First-principles data

compound	space group	system	theory	result	measured
BaYAs	I4/mmm, tetragonal	+2% biaxial strain in the (110) plane	AM05	density of states within about 0.2 eV of the Fermi level 1.010 states/eV per atom; energy relative to the unstrained cell 9.567 meV/atom; mean in-plane stress, positive in tension 2.632 GPa	-
Sr2TiCrTe6	P-3m1, trigonal	-	MACE-MPA-0 (machine-learned potential)	volume 31 Å³/atom	-
tetragonal TlSe	I4/mcm	-	DFT (LDA)	volume 26 Å³/atom	volume 28.02 Å³/atom (diffraction)
NbW4MoC6	P-6m2, hexagonal	-1% biaxial strain in the (0001) plane	PET-MAD-S 1.6 (machine-learned potential)	volume 11 Å³/atom	-
Pb3SnO4	Pm, monoclinic	+2% biaxial strain in the (001) plane	rev-vdW-DF2	longest distance from O to its first shell of neighbours 2.514 Å; strain normal to the (001) plane -1.011 %	-
cubic InN	-	+1.5% uniaxial strain along [110]	GFN1-xTB (tight binding)	lowest optical phonon at the zone centre (negative if imaginary) 420.2 cm⁻¹	-
LiLaW2O8	I-4	-	PET-OMAD-S (machine-learned potential)	volume 14 Å³/atom	-
NaFeSn2O6	C2/c, monoclinic	spins ferromagnetic	DFT (LDA)	magnetic moment 0.5 μB/atom	-
BeGeCTe	I212121, orthorhombic	-1.6% uniaxial strain along [100]	DFT-r2SCAN	energy relative to the unstrained cell 1.426 meV/atom; uniaxial stress, positive in tension -1.590 GPa	-
GeSc2Te4	-	2D form	DFT-PBEsol	formation energy -0.8 eV/atom	-
Hf2S3Se	-	2D form, +1.5% uniaxial strain in its plane, at right angles to a shortest lattice vector	DFT-PBE	transverse strain in the plane -0.260 %	-
MgCdZn2O4	Pm, monoclinic	+1.6% biaxial strain in the (001) plane	DFT (LDA)	calculated smallest direct gap 0.647 eV	-
TaW4Ge3Si7	Cm, monoclinic	-	PET-OMat-S (machine-learned potential)	volume 14 Å³/atom	-
Pb2GeSiO8	P-4m2	-	LAK	calculated band gap 1.2 eV	-
TiVO4	I-4m2	+3.6% biaxial strain in the (001) plane, other dimensions held	DFT-PBE	mean distance to the nearest neighbour 1.973 Å; shortest distance from O to its first shell of neighbours 1.950 Å; longest distance from O to its first shell of neighbours 2.007 Å	-
Cd2STe	P3m1	-	r2SCAN0	calculated smallest direct gap 1.870 eV	-